{"formula": "Rb3AuBr2", "sg": "Immm, no. 71", "xc": "HSE06", "volume per atom [Å³ per atom]": 43.5}
{"formula": "WMo2Ni", "sg": "I4/mmm, no. 139", "xc": "LDA", "remark": "doubtful: it includes the strain energy of another functional's geometry", "E_f [eV/atom]": 0.22}
{"formula": "TlCdInCl6", "sg": "P312", "xc": "HSE06", "wavenumber of the lowest-lying optical phonon at the Brillouin zone centre (negative if imaginary) [cm-1]": 32.10}
{"formula": "CoB", "sg": "Cmcm, no. 63", "case": "+3.38% shear strain between [010] and [100]", "xc": "HSE06", "remark": "without LO-TO splitting", "highest-frequency Γ mode without LO–TO splitting [cm-1]": 726}
{"formula": "Ti4WNi3", "sg": "P4/mmm, no. 123", "xc": "HSE06", "near-Fermi-level density of states (DOS, window half-width ≈ 0.2 eV) [states/eV per atom]": 0.783}
{"formula": "Tl2Au4SbBi", "sg": "Fmmm, no. 69", "xc": "PET-MAD-S 1.6 (machine-learned potential)", "E_f [eV/atom]": 0.02}
{"formula": "Sr4PtPd", "sg": "C2/m, no. 12", "case": "on the lattice of Ba4PtPd", "xc": "HSE06", "computed energy band gap [eV]": 0.00}
{"formula": "CaMgAsCl", "sg": "R-3m", "xc": "vdW-DF3-opt1", "E_f [eV/atom]": -1.63}
{"formula": "A15 Mo3Si", "xc": "r²SCAN+rVV10", "volume per atom [Å³ per atom]": 14.5, "expt.": "volume 14.61 Å³/atom (diffraction)"}
{"formula": "MgAg2GeSe4", "sg": "I-4", "case": "+1.6% uniaxial strain along [100]", "xc": "B1WC", "computed smallest valence-to-conduction band gap at the same k-point [eV]": 1.507, "strain-induced change in total energy [meV per atom]": 0.523, "uniaxial stress σ (positive in tension) [GPa]": 0.447}
{"formula": "NbCu2", "sg": "P6/mmm, no. 191", "xc": "PBEsol", "wavenumber of the lowest-lying optical phonon at the Brillouin zone centre (negative if imaginary) [cm-1]": 109.7, "300 K lattice-scattering resistivity along c [μΩ cm]": 3.784, "λ_ep": 0.179, "electronic mean free path ℓ at room temperature [nm]": 14.90}
{"formula": "Pd3In", "sg": "Pm-3m, no. 221", "case": "-1.6% uniaxial strain along [110]", "xc": "r2SCAN", "volume per atom [Å³ per atom]": 15.9}
{"formula": "Au6SnSb", "sg": "Fm-3m, no. 225", "xc": "TPSS", "volume per atom [Å³ per atom]": 19.1}
{"formula": "Cs2Au2Te5Se", "sg": "C2, no. 5", "xc": "PBEsol", "m_e* [m_0]": 0.16}
{"formula": "Cu4SeO", "sg": "P-43m, no. 215", "xc": "HSE06", "computed energy band gap [eV]": 2.37}
{"formula": "Rb2H2S", "sg": "C2/c", "xc": "PBEsol", "remark": "doubtful", "directional harmonic mean hole mass ⟨1/m_h*⟩⁻¹ [m_0]": 2.884}
{"formula": "Sr2Cu2ZnO2Se2", "sg": "I4/mmm, no. 139", "xc": "r2SCAN", "remark": "without LO-TO splitting", "highest-frequency Γ mode without LO–TO splitting [cm-1]": 502}
{"formula": "half-Heusler ScPtSn", "xc": "PET-MAD-S 1.6 (machine-learned potential)", "E_f [eV/atom]": -1.11}
{"formula": "Ag2AlBS4", "sg": "I-4", "xc": "MACE-MPA-0 (machine-learned potential)", "volume per atom [Å³ per atom]": 19.0}
{"formula": "Ga5N3O3", "sg": "Pmm2, no. 25", "xc": "MS0", "remark": "doubtful", "directional harmonic mean hole mass ⟨1/m_h*⟩⁻¹ [m_0]": 2.434}
{"formula": "Li2Al2SSe3", "sg": "C2", "xc": "LDA", "volume per atom [Å³ per atom]": 21.4}
{"formula": "MgZn2Se3", "sg": "Imm2, no. 44", "xc": "MGGAC", "directional harmonic mean hole mass ⟨1/m_h*⟩⁻¹ [m_0]": 0.445}
{"formula": "TlGaSSe", "sg": "P63mc, no. 186", "case": "+2.4% biaxial strain in the (0001) plane", "xc": "rVV10", "unit-cell parameter a [Å]": 4.017, "unit cell dimension c [Å]": 15.96, "density [g/cm^3]": 5.737, "mean NN distance [Å]": 2.600, "min. Tl–1NN distance [Å]": 2.694, "longest Tl bond length in the first coordination shell [Å]": 2.738}
{"formula": "CsRbCaH4", "sg": "I4mm, no. 107", "case": "+1.5% shear strain between [100] and [001]", "xc": "HSE06", "computed smallest valence-to-conduction band gap at the same k-point [eV]": 4.192}
{"formula": "rock-salt CaTe", "sg": "Fm-3m", "xc": "r2SCAN", "Voigt–Reuss–Hill shear modulus [GPa]": 26.44, "Young's modulus (Voigt–Reuss–Hill average) [GPa]": 65.06, "c11 [GPa]": 91.02, "c12 [GPa]": 14.85, "c44 [GPa]": 20.63, "ω_max(Γ) of the simulation cell [cm-1]": 169.1}
{"formula": "LaPt3P", "sg": "P4mm", "xc": "OFR2", "volume per atom [Å³ per atom]": 18.1}
{"formula": "Nb3MoCN2", "sg": "Immm, no. 71", "xc": "HSE06", "volume per atom [Å³ per atom]": 11.6}
{"formula": "SnGe", "sg": "Imm2", "case": "+3.38% shear strain between [010] and [100]", "xc": "PET-MAD-S 1.6+D3(BJ) (machine-learned potential)", "remark": "without LO-TO splitting", "highest-frequency Γ mode without LO–TO splitting [cm-1]": 250}
{"formula": "Ga2Al3PN4", "sg": "R3m, no. 160", "xc": "SevenNet-0 (machine-learned potential)", "bulk elastic modulus [GPa]": 156}
{"formula": "SiGeO4", "sg": "P1", "case": "at 4 GPa", "xc": "HSE06+BSE", "ground-state direct-exciton binding energy [eV]": 1.055, "lowest optically allowed excitonic transition energy [eV]": 5.636, "refractive index at 589 nm including excitonic effects": 1.731}
{"formula": "Ni7Al", "sg": "I4/mmm, no. 139", "xc": "r2SCAN", "E_f [eV/atom]": -0.20}
{"formula": "BaPb2V6O18", "sg": "C2, no. 5", "case": "+4.5% shear strain between [001] and [010]", "xc": "HSE06", "computed smallest valence-to-conduction band gap at the same k-point [eV]": 4.149, "strain-induced change in total energy [meV per atom]": 1.785, "shear stress [GPa]": 0.839}